Computed values

formula; symmetry; system; functional; remark; highest Γ-point phonon frequency [cm-1]; measured
GeSb2SeTe3; -; sheet; PET-OMAD-S (machine-learned potential); without LO-TO splitting; 185; -
CsCl-type MnPd; -; -; MACE-MPA-0 (machine-learned potential); "not the ground state; without LO-TO splitting"; 184; -
zinc blende indium monoantimonide; -; -; LDA; without LO-TO splitting; 184; highest zone-centre phonon 180 cm⁻¹ (zinc blende, Raman spectroscopy)
tetragonal LaOF; P4/nmm; -; PBEsol; without LO-TO splitting; 506; -
Pd4Al3Sn; R3, No. 146; -; PET-MAD-S 1.6 (machine-learned potential); without LO-TO splitting; 302; -
ordered Cd2PbS2.5Te0.5; P3m1, No. 156; -; PET-MAD-S 1.6+D3(BJ) (machine-learned potential); without LO-TO splitting; 290; -
ordered Sc0.5Al0.5N; R-3m, No. 166; (11-20)-plane biaxial strain: -1%; vdW-DF-cx; without LO-TO splitting; 695; -
HfSnS4; P2/m, No. 10; -; rVV10; without LO-TO splitting; 314; -